RuPt4Pd in P4/mmm; optB88-vdW; density of states within about 0.4 eV of the Fermi level 1.298 states/eV per atom
Heusler MnCo₂Si in Fm3̄m, cubic, Sc replacing Co, sublattice concentration 1/16; DFT (LDA); density of states within about 0.4 eV of the Fermi level 0.621 states/eV per atom; spin polarisation near the Fermi level -6.60 %; net spin moment of the cell 39.12 μB; largest spin moment on one atom 2.889 μB
Nb₂Mo₂AlC₃ in P6₃/mmc, hexagonal, Cd replacing Al, 25% Cd substitution; DFT (LDA); density of states within about 0.4 eV of the Fermi level 0.441 states/eV per atom
(101) Ca₃Ag₂Zn surface in P4/mmm, tetragonal, 13.8 Å slab; hybrid DFT (HSE06); theoretical band gap 0.0 eV
YO2 in C2/m, (010) surface, 3.7 Å film; LAK (remark: doubtful: it includes the strain energy of another functional's geometry); surface energy 1.4 J/m²
MgPd2Cu in Fm-3m, (110) surface, 4.3 Å film; DFT (LDA); work function 4.4 eV
Pd6Sb2P in P-62m; PET-MAD-S 1.6 (machine-learned potential); volume 17 Å³ per atom
A15 Mo3Si in Pm-3n, Co substituting for Mo, 1 in 24; DFT (PBEsol); density of states within about 0.4 eV of the Fermi level 0.562 states/eV per atom; spin polarisation near the Fermi level -0.35 %; net spin moment of the cell 0.468 μB; largest spin moment on one atom 0.387 μB
BaGa₄O₇ in C2/c, monoclinic, N replacing O (site 3 of 4), sublattice concentration 1/14; DFT (PBEsol); substitution energy 4.9 eV
ordered BaSe₀.₆S₀.₂Te₀.₂ in Cm, monoclinic; PET-OMAD-S (machine-learned potential); shear modulus (Hill average) 20.38 GPa; Young's modulus (Hill average) 51.76 GPa; highest zone-centre vibration of the computed cell 175.1 cm⁻¹; energy of mixing from Ba5Se4Te and Ba5S4Te in the I4/m structure 2.171 meV/atom; Poisson's ratio (Hill average) 0.270; longitudinal speed of sound in a polycrystal 3.593 km/s
La₂Pt₂Ga₃Ge₃ in C2, monoclinic; MS0; density of states within about 0.4 eV of the Fermi level 0.284 states/eV per atom
BaNiGa₃ in I4mm, tetragonal; GAM; density of states within about 0.2 eV of the Fermi level 0.662 states/eV per atom
m-zirconium oxide; DFT (r2SCAN); lattice constant a 5.154 Å; lattice constant b 5.226 Å; lattice constant c 5.331 Å; β of the conventional cell 99.41 ° [measured: a = 5.147, b = 5.204, c = 5.313 Å (X-ray powder diffraction, on the paper's own axes)]
1T-silicon ditelluride, Mn replacing Si, sublattice concentration 1/9; PBEsol+DMFT; largest lasting moment of a d shell in the paramagnet 3.084 μB; largest instantaneous moment of a d shell 3.329 μB
(001) Sc₃SeS₂ surface in Immm, orthorhombic, 22.2 Å slab; DFT (LDA); density of states within about 0.2 eV of the Fermi level 0.643 states/eV per atom
Co₅Pd₂Ni in R3m, rhombohedral, Al replacing Co (site 2 of 5), 20% Al substitution; PBEsol+DMFT; largest lasting moment of a d shell in the paramagnet 1.276 μB; largest instantaneous moment of a d shell 1.784 μB